Calculations on Mn3Cu2Zn3 (No. 71) with DFT (PBEsol) yield a density of electronic states g(E) within roughly 0.2 eV on either side of the Fermi level of 0.708 states/eV per atom, a spin polarization P close to the Fermi level of -10.28 % and a max. atomic spin moment m_s of 3.053 μ_B.
Calculations on WMo2Se4Te2 (No. 156) ([11-20] axis strained uniaxially by +1.2%) with SOGGA yield a directionally averaged hole effective mass (harmonic mean) of 0.640 m_0.
With PET-OMat-S (machine-learned potential), we obtain for HfTaNbWC4 (Cm) (-1% uniaxial strain along [001]) a volume per atom of 11.3 Å^3/atom.
Calculations on HfTa2N (No. 129) with DFT (PBEsol) yield a computed bandgap of 0.00 eV.
Calculations on antiperovskite Sr3GeO (No. 62) (at 2 GPa) with DFT (r2SCAN) yield a volume per atom of 25.0 Å^3/atom. Experimentally, Sr3GeO (Pnma) at ambient pressure has a volume of 25.73 Å³/atom (diffraction).
With DFT (r2SCAN), we obtain for cubic BaFeO3 ([111] axis strained uniaxially by +1.2%) a volume per atom of 12.3 Å^3/atom. Measurements on unstrained BaFeO3 (R3m) find a volume of 13.08 Å³/atom (293 K, diffraction).
Calculations on BiTl2FeO6 (No. 146) with DFT (r2SCAN) (remark: not the ground state) yield a volume per atom of 13.7 Å^3/atom.
With hybrid DFT (HSE06), we obtain for IrAsF6 (No. 148) an E_form of -1.71 eV per atom.
With HISS+SOC, we obtain for Hf3Ti3CoSeS (No. 174) (under biaxial strain of +1.6% in the (0001) plane) a computed bandgap of 0.00 eV.
Calculations on Pd6CoAl2 (Fmmm) with DFT-LDA (remark: not the ground state; doubtful: it includes the strain energy of another functional's geometry) yield an E_form of -0.49 eV per atom.
With mBEEF, we obtain for Kr (Fm-3m) (at 4 GPa) (remark: doubtful) a directionally averaged hole effective mass (harmonic mean) of 1.334 m_0.
Calculations on V2TiZr2N5 (No. 160) (uniaxially strained by +1.5% along [0001], zero transverse strain) with SG4 yield a computed bandgap of 0.00 eV.
With DD-RSH-CAM, we obtain for orthorhombic GeSe ([010] axis strained uniaxially by +1.5%) a computed minimum direct band gap of 1.397 eV. When unstrained GeSe (Pnma) is measured, the smallest direct gap is 1.15 eV (single crystal, room-temperature absorption).
Calculations on Mg2STe (No. 122) with DFT (PBEsol) yield an elastic tensor component C33 of 56.17 GPa, an elastic tensor component C44 of 22.01 GPa, an isotropic Poisson ratio (VRH) of 0.359, a polycrystalline P-wave velocity of 4.556 km s⁻¹, a polycrystalline transverse sound velocity of 2.139 km s⁻¹ and a Debye temperature Θ_D from the average sound velocity of 237.8 K.
Calculations on C6H6N2O2Te (P-1) with AK13 yield an electron band mass of 3.06 m_0.
Calculations on RuPt4NiSi4 (No. 38) ([100] axis strained uniaxially by -0.5%) with DFT (PBEsol) yield a density of electronic states g(E) within roughly 0.2 eV on either side of the Fermi level of 0.467 states/eV per atom, an energy relative to the unstrained structure of 0.240 meV atom⁻¹ and a uniaxial normal stress (compression negative) of -1.127 GPa.
Calculations on InAlPSb (P-4m2) with PET-MAD-S 1.6 (machine-learned potential) yield an elastic tensor component C44 of 37.95 GPa, an isotropic Poisson ratio (VRH) of 0.285, a Vickers hardness H_V from an empirical formula of 4.384 GPa, a polycrystalline P-wave velocity of 4.639 km s⁻¹, a polycrystalline transverse sound velocity of 2.544 km s⁻¹ and a Debye temperature Θ_D from the average sound velocity of 280.6 K.
With PET-OMat-S (machine-learned potential), we obtain for Sn2Te (P63/mmc) a B_0 of 40 GPa.
With DFT (r2SCAN), we obtain for Ag2CdSnSSe3 (Aem2) an E − E(Cm ordering) of 41.97 meV atom⁻¹.
Calculations on BaCoC2O6 (No. 166) with DFT (r2SCAN) yield an E_form of -1.88 eV per atom.
With r²SCAN+D3(BJ)-ATM, we obtain for C9H6FNO3Te (No. 2) (remark: doubtful) a directionally averaged hole effective mass (harmonic mean) of 2.769 m_0.
With DFT (r2SCAN), we obtain for ZrTiZnGa (I-4m2) (-1.2% biaxial strain in the (001) plane) a density of electronic states g(E) within roughly 0.2 eV on either side of the Fermi level of 0.741 states/eV per atom, an avg. Fermi velocity v_F of 3.417 10⁵ m/s, an energy relative to the unstrained structure of 2.239 meV atom⁻¹ and an average in-plane stress (tensile positive) of -1.665 GPa.
With DFT (r2SCAN), we obtain for Zr4CN3 (Cmmm) an E_form of -1.80 eV per atom.
With SCAN, we obtain for Sr2GeO4 (No. 14) (remark: doubtful: it includes the strain energy of another functional's geometry) an E_form of -2.78 eV per atom.
Calculations on NiAs-type AlAs (P63/mmc) (-1% uniaxial strain along [0001]) with hybrid DFT (HSE06) yield a computed bandgap of 0.00 eV. Experimentally, unstrained AlAs (phase not stated) has a band gap of 2.23 eV (4 K, indirect).
Calculations on Ba4As2S (No. 227) with DFT (r2SCAN) yield a volume per atom of 44.2 Å^3/atom.
With DFT (r2SCAN), we obtain for TaMoRu3Co3 (No. 115) ([100]–[001] shear strain: +1.5%) a mean distance to the closest neighbouring atom of 2.608 Å, a minimum first-shell coordination distance d_min of Ta of 2.603 Å and a distance from tantalum to the furthest atom in its first coordination sphere of 2.651 Å.
Calculations on Ba3ScFe2O9 (No. 164) with DFT (PBEsol) yield a density of electronic states g(E) within roughly 0.4 eV on either side of the Fermi level of 0.272 states/eV per atom, a spin polarization P close to the Fermi level of 2.75 % and a max. atomic spin moment m_s of 2.466 μ_B.
Calculations on In2Te3 (No. 109) with DFT (PBEsol) yield a ρ of 5.067 g/cm3, a mean distance to the closest neighbouring atom of 2.755 Å, a unit-cell parameter a of 8.016 Å, a unit-cell parameter c of 12.49 Å and an average nearest-neighbor distance at the 4-coordinate In site of 2.801 Å. Measurements on In2Te3 (sphalerite, F-43m) find a density of 5.8 g/cm³ (high-temperature form).
With PET-MAD-S 1.6 (machine-learned potential), we obtain for beta-BeO a volume per atom of 7.1 Å^3/atom. In the lab, it shows a volume of 6.97 Å³/atom (diffraction).
With hybrid DFT (HSE06), we obtain for ReAu3Cu (C2/c) (on the lattice of MnAu3Cu) a density of electronic states g(E) within roughly 0.2 eV on either side of the Fermi level of 0.266 states/eV per atom, a spin polarization P close to the Fermi level of 17.91 % and a max. atomic spin moment m_s of 2.200 μ_B.
Calculations on NiPtAg4Cu10 (No. 6) ([001] axis strained uniaxially by +3%) with MVS yield a density of electronic states g(E) within roughly 0.4 eV on either side of the Fermi level of 0.374 states/eV per atom.